Simulation summary

Zr2CoSnGe3 [Cmcm, orthorhombic] was studied in DFT (PBE), where its magnetization M equals 0.00 μ_B/atom.
Within DFT (PBE), Se [C2/m] (remark: doubtful: the k-mesh, or the interpolation on it, may be too coarse) is found to have a N(E) within ~0.2 eV of E_F of 0.137 states/eV per atom.
TaW6 [I4/mmm] (-0.75% biaxial strain in the (001) plane) was studied in DFT (r2SCAN) (remark: doubtful), where its N(E) within ~0.2 eV of E_F equals 0.320 states/eV per atom.
PbMgSeTe [P3m1] (at 1.5 GPa) was studied in WC, where its cell volume per atom equals 32.7 Å³/atom.
Na5ClBr4 [I4/mmm, tetragonal] was studied in DFT (PBE), where its unit-cell edge length a equals 4.227 Å, its unit-cell edge length c equals 29.84 Å, its density equals 2.928 g cm⁻³ and its mean nearest-neighbour (NN) spacing equals 2.935 Å.
Al3Ga2As5 [I-4m2, tetragonal] ((001)-plane biaxial strain: -1.6%) was studied in DFT (PBE), where its minimum optical phonon frequency ω_min at the Γ point (imaginary modes negative) equals 60.51 cm^-1.
Within DFT-LDA, Ni2Co4Ru [Cm, monoclinic] ((010)-plane biaxial strain: -0.8%) is found to have a magnetization M of 0.87 μ_B/atom.
TiSiO4 (titanium orthosilicate) [P2, monoclinic] was studied in DFT (r2SCAN), where its calculated E_g (direct) equals 4.460 eV.
Rb5AuSb2 [R-3m] was studied in HSE06@PBE, where its calculated E_g (direct) equals 1.390 eV.
Li2PbMgP2O8 [P-3] (+0.8% uniaxial strain along [11-20]) was studied in DFT (PBE) (remark: doubtful), where its orientationally averaged effective hole mass (harmonic average) equals 4.310 m_e.
Within DFT (PBE), CdZnBe10O12 [P1, triclinic] ((010)-plane biaxial strain: +3%) is found to have a ΔE vs. the undeformed cell of 14.11 meV/atom and a mean in-plane stress (negative in compression) of 9.026 GPa.
Within LDA (VWN), Sn3SiO8 [C2/m, monoclinic] (lattice fixed to that of Sn3GeO8) is found to have a calculated E_g (direct) of 0.467 eV.
Hf2Sr3O7 [I4/mmm, tetragonal] (lattice fixed to that of Sr3Ti2O7) was studied in hybrid DFT (HSE06), where its calculated bandgap equals 5.60 eV.
Within DFT (PBE), FePt2Ni9 [P4/mmm] (+3% biaxial strain in the (110) plane) is found to have a N(E) within ~0.4 eV of E_F of 1.253 states/eV per atom, a spin polarisation of the electronic states near the Fermi level of -57.30 % and a highest spin moment of any atom of 2.866 μB.
NbTa2N3 [Pmm2, orthorhombic] was studied in DFT (PBE) (remark: doubtful: it includes the strain energy of another functional's geometry), where its E_form equals -1.26 eV per atom.
Na3ScF6 (sodium hexafluoroscandate) [P2_1/c, monoclinic] was studied in DFT (r2SCAN), where its unit-cell edge length a equals 5.516 Å, its b-axis lattice constant equals 5.782 Å, its unit-cell edge length c equals 9.643 Å, its density equals 2.958 g cm⁻³, its mean nearest-neighbour (NN) spacing equals 2.090 Å and its β (conventional cell) equals 123.7 deg. Experiment gives it a = 5.602 Å (diffraction, on the paper's own axes) and a density of 2.87 g/cm³ (β, X-ray density, X-ray diffraction).